Simulation summary

Zr4Zn6Al3Sn3 [Fmmm, No. 69] / SevenNet-l3i5 (machine-learned potential) / shear modulus (Hill average): 29.01 GPa / Young's modulus (Hill average): 78.10 GPa / highest zone-centre vibration of the computed cell: 276.8 cm⁻¹ / energy of mixing from Zr2Zn3Al3 and Zr2Zn3Sn3 in the Pmmm structure: -21.68 meV/atom / Poisson's ratio (Hill average): 0.346 / longitudinal speed of sound in a polycrystal: 4.254 km/s
Pt6NbAl8 [P-31m, No. 162], two solute atoms far from each other / CHGNet 0.3.0 (machine-learned potential) / interaction energy of the pair (negative for attraction): -0.023 eV
Co5Pt2 [C2/m, No. 12], (100)-oriented surface, film thickness 8.0 Å / PBEsol+DMFT / largest lasting moment of a d shell in the paramagnet: 1.680 μB / largest instantaneous moment of a d shell: 1.921 μB / mass enhancement of the quasiparticles: 4.589
NpOS [P4/nmm], (100) surface, 9.4 Å film / PBEsol+SOC (remark: doubtful) / work function: 4.8 eV
MoPtPdNi [P4mm, No. 99], (110)-oriented surface, film thickness 5.7 Å / EAM (force field) / surface energy: 2.0 J/m2
NbRu3Co2Al4 [P4mm, No. 99], (110)-oriented surface, film thickness 8.5 Å / HISS / calculated band gap: 0.0 eV
La7NdRh2Ag6 [Fmm2] / HISS / density of states within about 0.4 eV of the Fermi level: 0.675 states/eV per atom / spin polarisation near the Fermi level: 1.45 % / largest spin moment on one atom: 1.015 μB
V3Mo [Cmcm], (010) surface, 16.8 Å film / PBEsol / surface energy: 2.8 J/m2
In2Ga5PAs6 [R3m, No. 160] / r²SCAN / lattice constant a: 4.071 Å / lattice constant c: 70.15 Å
PbS4Zn3 [P-43m], boron atom occupying a zinc lattice site, 1 in 12 / HSE06 / calculated widest gap near the Fermi level: 1.362 eV / calculated gap between filled and empty levels: 0.000 eV
NbCoTe2 [P3m1] / LAK / mean electron mass: 0.87 m_e
RuIr4 [I4/m, No. 87] / r²SCAN / lattice constant a: 6.056 Å / lattice constant c: 3.831 Å / density: 20.56 g/cm³ / mean distance to the nearest neighbour: 2.697 Å / shortest distance between two atoms: 2.695 Å
La6SnO12 [R-3, No. 148], neutral La vacancy (VLa), 38-atom cell, μi = μi(pure element) / HSE06 (remark: doubtful: it includes the strain energy of another functional's geometry) / defect formation energy: 16.1 eV
BeZn7Te8 [Amm2, No. 38], Zn-site Hg (HgZn) (site 1 of 4), 1-in-14 replacement / HSE06 (remark: doubtful: it includes the strain energy of another functional's geometry) / substitution energy: 0.8 eV
Ti2Sn2SSe7 [P1, No. 1], neutral Sn vacancy (VSn) (next to 6 Se), 36 atoms per supercell / rVV10 (remark: doubtful: the average over energy may be far from the value at the Fermi level itself, and can even change the other way) / density of states within about 0.4 eV of the Fermi level: 0.305 states/eV per atom
Hf4ScNb11C16 [Immm, No. 71] / r²SCAN / density of states within about 0.4 eV of the Fermi level: 0.301 states/eV per atom
AuSnSbTe3 [P21/m, No. 11], (010)-oriented surface, film thickness 8.6 Å / HISS / electron affinity: 4.0 eV
NpOSe [P4/nmm, No. 129] / MACE-MPA-0 (machine-learned potential) / volume: 17 Å³/atom; vs observed: volume 17.31 Å³/atom (100 K, diffraction)
9R-BaRuO3 [R-3m], Rb substituting for Ba (site 2 of 2), 1 in 6 / HSE06 / substitution energy: 3.5 eV
SnSTe [P21/c] / r2SCAN+D3(BJ) / density: 4.617 g/cm³ / mean distance to the nearest neighbour: 2.540 Å / lattice constant b: 8.101 Å / lattice constant c: 7.208 Å / β of the conventional cell: 112.3 ° / mean distance from Sn to its 2 nearest neighbours: 2.439 Å
Ta5Te2 [I4/mmm, No. 139], two-dimensional crystal, 2 monolayers / r2SCAN+D3(BJ)-ATM / density of states within about 0.2 eV of the Fermi level: 0.590 states/eV per atom
HfPtPd2 [I4/mmm, No. 139] / PBEsol / bulk modulus: 215 GPa
Na3AuIn2 [Fd-3m, No. 227], neutral Au vacancy (VAu), 24 atoms per supercell / PBEsol / density of states within about 0.4 eV of the Fermi level: 0.359 states/eV per atom
TaSn3S4Se4 [Pm, No. 6] / HSE06+D3(BJ) / density of states within about 0.4 eV of the Fermi level: 0.184 states/eV per atom
ScInTe3 [Cmc21], sheet, 1 layer / r2SCAN+rVV10 / electron affinity: 4.6 eV
HfAuIn [P-6m2, No. 187] / PBEsol (remark: without LO-TO splitting) / top optical phonon: 191 cm-1
YNi4Ga6 [P-6m2, No. 187], neutral Ni vacancy (VNi) (8-fold site), 33 atoms per supercell / HSE06 / density of states within about 0.4 eV of the Fermi level: 0.292 states/eV per atom
Mg3La2Pd2 [C2/m, No. 12], (100)-oriented surface, film thickness 4.8 Å / r2SCAN+SOC / work function: 2.6 eV
La2AgCu [P4/mmm, No. 123], (110)-oriented surface, film thickness 10.5 Å / r2SCAN+SOC / surface energy: 0.8 J/m2
Ba2Rh [P42/mnm, No. 136], (001)-oriented surface, film thickness 11.4 Å / r²SCAN / mean distance to the nearest neighbour: 2.905 Å / distance between the film's outermost nuclei: 9.180 Å / shortest distance between two atoms: 2.805 Å
Y3Au3Ag3InGa2 [Imm2, No. 44] / r²SCAN (remark: doubtful: the cell and its end members may not have kept one structure) / energy of mixing from YAuAgIn and YAuAgGa in the F-43m structure: 2.576 meV/atom
YIrO5 [C2/c, No. 15], O-site S (SO) (site 1 of 3), 1-in-20 replacement / PBEsol / mean distance from the doped site to its 2 nearest neighbours: 2.279 Å / change in volume per atom: -3.628 %